Compound	Symmetry	Case	Theory	Result	measured
Li$_2$SnSe$_3$	Cc, No. 9	-	r²SCAN	formation energy per atom -0.96 eV/atom	-
Na$_3$PaF$_8$	I4/mmm, No. 139	-	the RPA on the volume (on PBEsol's orbitals)	RPA atomic volume 13.35 Å³/atom	volume = 13.38 Å³/atom (100 K, diffraction)
SmMn2SiC	Cmcm	-	PBE	B$_0$ 143 GPa	-
KNa$_2$Cl$_7$	I4/mmm, No. 139	-	r2SCAN+rVV10	magnetization M 0.00 μB per atom	-
Sc$_2$Zr$_3$Ge$_3$B	P6$_3$/mcm, No. 193	-	r²SCAN	formation energy per atom -0.90 eV/atom	-
K$_2$BeSiS$_4$	C2, No. 5	-	r²SCAN	atomic volume 24.4 Å³/atom	-
Zr$_7$Ni$_2$Te$_2$	Imm2, No. 44	-	r²SCAN	formation energy per atom -0.56 eV/atom	-
PtCu$_3$Zn$_4$	I4/mmm, No. 139	-	PBEsol	αK_T (PBEsol, 300 K) 7.07 MPa/K	-
Li5O2(O2)	C2/m	-	r2SCAN+rVV10	mass density 2.04 g/cm3; signed distance to the hull of all other phases (positive above) 119 meV per atom; cohesive energy (E$_{coh}$) 3.76 eV/atom	-
SrZnPF	P4/nmm, No. 129	-	r²SCAN	r2SCAN electronic dielectric constant 6.24	-
CsNaMn2As2	P4mm	-	r2SCAN+rVV10	formation energy per atom -0.65 eV/atom	-
MgVO$_3$	R$\bar{3}$, No. 148	double counting: following, kelvin: 600	PBEsol+DMFT at 600 K, paramagnetic	charge gap of the paramagnetic DMFT solution 0.0 eV; largest long-time local moment (z component, paramagnetic DMFT) 1.0 Bohr magnetons; largest DMFT instantaneous local moment m$_{inst}$ along the spin quantisation axis 1.53 Bohr magnetons	-
EuCuSi	Pnma	-	r²SCAN	largest atomic magnetic moment 6.67 Bohr magnetons; magnetization 0.00 T; magnitude of the spin polarization at the Fermi level 0.0 %; energy of the lowest non-ferromagnetic order relative to the ferromagnetic state -13 meV per magnetic atom	-
CaPt	Cmcm	-	r²SCAN	mass density 8.57 g/cm3; signed distance to the hull of all other phases (positive above) 33 meV per atom; cohesive energy (E$_{coh}$) 4.82 eV/atom; DOS(E$_F$) 0.13 per eV per atom	-
Hg$_2$BrCl	I4mm, No. 107	-	HSE06	computed E$_g$ 3.14 eV	-
TbBi$_2$O$_4$Br	P4/mmm, No. 123	-	r2SCAN+rVV10	mass density 8.69 g/cm3; signed distance to the hull of all other phases (positive above) -87 meV per atom	-